HfTi2N3 in P-3m1, -1.5% uniaxial strain along [0001], other dimensions held
functional: GGA-PBEsol
average nearest-neighbour interatomic distance: 2.132 Å
shortest N–neighbor distance in the first coordination shell: 2.107 Å
distance from N to its farthest first-shell neighbor: 2.188 Å

CoCu in P4/mmm
functional: GGA-PBE
near-Fermi-level density of states (DOS, window half-width ≈ 0.4 eV): 1.034 states/eV per atom
spin polarisation near the Fermi level: -66.43 %
largest atomic spin magnetic moment: 1.642 μ_B

Eu5Sn2As6 in Pbam
functional: PBE+U
largest atomic spin magnetic moment: 6.730 μ_B

ordered Zr0.5Ti0.5O2 in Pmc21
functional: PBE+rVV10L
remark: doubtful: it includes the strain energy of another functional's geometry
enthalpy of formation: -3.18 eV per atom
lab value: ZrTiO4 (Pbcn): formation enthalpy = -2024.1 kJ/mol, or -3.4964 eV/atom (298 K)

ordered Si1.5Ge0.5C in I-4m2
functional: PET-MAD-S 1.6 (machine-learned potential)
C44: 134.2 GPa

Mg3FeSi2O8 in Pmc21, +1.5% uniaxial strain along [010]
functional: r²SCAN
distance from Mg to its farthest first-shell neighbor: 2.211 Å
avg. transverse strain εT: -0.388 %

In3NP2 in P3m1
functional: PET-MAD-S 1.6 (machine-learned potential)
GH: 34.11 GPa
E_Hill: 89.53 GPa
C11: 129.9 GPa
C12: 54.38 GPa
C13: 47.74 GPa
C33: 158.2 GPa

ordered ZnS0.75Se0.25 in P3m1
functional: GGA-PBEsol
directional harmonic mean hole mass ⟨1/mh*⟩⁻¹: 0.367 m0

ZrPtSi2 in Pmn21, +1.2% biaxial strain in the (001) plane
functional: GGA-PBEsol
cell volume per atom: 15.7 Å^3/atom

cubic cesium lead bromide
functional: GGA-PBEsol
cell volume per atom: 40.6 Å^3/atom
lab value: volume = 40.45 Å³/atom (diffraction)

TaNbVN3 in P-6, +2% biaxial strain in the (11-20) plane
functional: GGA-PBEsol
calculated bandgap: 0.00 eV

ordered Ge0.9Si0.1 in R3m, +1.5% biaxial strain in the (10-10) plane
functional: GGA-PBE
strain energy: 4.209 meV atom⁻¹
mean in-plane normal stress in the tension-positive convention: 1.984 GPa

ordered Hf0.4Zr0.6N in I4/mmm
functional: DFT-LDA
enthalpy of formation: -2.42 eV per atom

NaLiSiH6 in F-43m, +1% uniaxial strain along [111]
functional: HSE06@PBE
calculated bandgap: 2.49 eV

ordered Mg0.25Zn0.75Se in Pm-3m
functional: GGA-PBE
lowest zone-center optical phonon frequency (negative if imaginary): 30.45 cm⁻¹

ordered YIn0.5Ga0.5O3 in R3
functional: GGA-PBEsol
remark: doubtful
directional harmonic mean hole mass ⟨1/mh*⟩⁻¹: 2.646 m0

ordered Sn0.5Si0.25Ge0.25O2 in Immm
functional: GGA-PBEsol
ΔE relative to the Imm2 configuration: 1.949 meV atom⁻¹

Sn2Ge2SeSTe2 in Pm, +1.5% biaxial strain in the (001) plane
functional: r2SCAN+rVV10
remark: doubtful
strain energy: 4.982 meV atom⁻¹

K2MnPI in Ima2, no spin
functional: GGA-PBE
cell volume per atom: 30.4 Å^3/atom

SrTiO3 in P4mm
functional: GGA-PBE
calculated direct gap Eg,dir: 2.381 eV
lab value: SrTiO3 (Pm-3m): smallest direct gap = 3.74 eV (photoelectrolysis quantum efficiency)

Sr2RuTaO6 in P4/mmm
functional: GGA-PBEsol
net magnetic moment μ: 0.10 μB/atom

cubic SnTiO3 in Pm-3m
functional: B3LYP
calculated direct gap Eg,dir: 2.435 eV

Zr3C in P6322
functional: DFT-LDA
remark: without LO-TO splitting
highest Γ-point phonon frequency: 553 cm⁻¹

TiTa2W2C5 in Imm2
functional: PET-OMat-S (machine-learned potential)
lowest zone-center optical phonon frequency (negative if imaginary): 13.77 cm⁻¹